First-principles data

monoclinic Li₂PbZn₃Cl₁₂ in P2₁/c | rev-vdW-DF2 | mean atomic volume: 24.4 Å3/atom
zinc aluminate spinel in Fd3̄m | PBE0 | mean atomic volume: 9.4 Å3/atom [experiment: volume 9.46 Å³/atom (diffraction)]
triclinic CsCuZrBr₆ in P1 | r2SCAN+rVV10 | mean atomic volume: 31.5 Å3/atom
rhombohedral BaLaBrF₄ in R3m | r2SCAN+D3 | mean atomic volume: 19.1 Å3/atom